Computed values

crystal & symmetry & system & theory & calculated bandgap [eV] & measured \\
\hline
15R-SZn & - & initial structure: R3m, variant 2 & DFT (LDA) & 1.91 & SZn (phase not stated): band gap = 3.6 eV (300 K) \\
SbTe4 & P4/mcc & - & DFT (LDA) & 0.00 & - \\
wurtzite InN & P63mc & - & PBE0 & 1.39 & band gap = 0.7 eV (300 K, direct) \\
N7Ti4V2Zr & R3m & biaxially strained by +2% in the (0001) plane & DFT-r2SCAN & 0.00 & - \\
Ba2HfNbO6 & P4/mmm & shear strain of +2.25% between the [001] and [110] directions & AM05 & 0.00 & - \\
alpha-NaAlO2 & R-3m & +1% uniaxial strain along [1-100], other dimensions held & PBE0@PBE & 7.08 & - \\
ordered PbS0.5Se0.5 & R-3m & biaxially strained by +4.5% in the (0001) plane & DFT-HSE06 & 0.27 & unstrained PbS0.5Se0.5 (alloy, Fm-3m): band gap = 0.33 eV (300 K) \\
rock-salt ClK & Fm-3m & - & HSE06@PBE & 6.55 & optical gap = 7.8 eV (lowest absorption peak) \\